Calculated properties

Lu2Ge2O7 [C2/m] / r²SCAN+D3(BJ) / volume: 13 Å³/atom; vs experiment: Lu2Ge2O7 (P41212): volume 12.57 Å³/atom (diffraction)
Co4Ni [Immm] / PET-OMat-S (machine-learned potential) / volume: 11 Å³/atom
trigonal Pt2Rh7 [P-31m, #162] / PBEsol / volume: 14 Å³/atom
tetragonal TiTe4 [P4/mcc, #124] / rev-vdW-DF2 / volume: 29 Å³/atom
ZrPtZnIn [F-43m] / r2SCAN / volume: 18 Å³/atom
orthorhombic NiZrSi [Imm2, #44] / PET-OMat-S (machine-learned potential) / volume: 15 Å³/atom
Ti4N [Pm-3m] / PBEsol / volume: 14 Å³/atom
MnFe3Ni [R3m] / MACE-MPA-0 (machine-learned potential) / volume: 11 Å³/atom
rhombohedral NbCuSe3 [R-3, #148] / MACE-MPA-0 (machine-learned potential) / volume: 20 Å³/atom
MgZn2-type Os2Gd / MACE-MPA-0 (machine-learned potential) / volume: 18 Å³/atom; vs experiment: volume 18.05 Å³/atom (diffraction)
tetragonal ZnScY2 [P4mm, #99] / PET-OMAD-S (machine-learned potential) / volume: 25 Å³/atom
cubic PtMn3 [Pm-3m, #221] / MACE-MPA-0 (machine-learned potential) / volume: 13 Å³/atom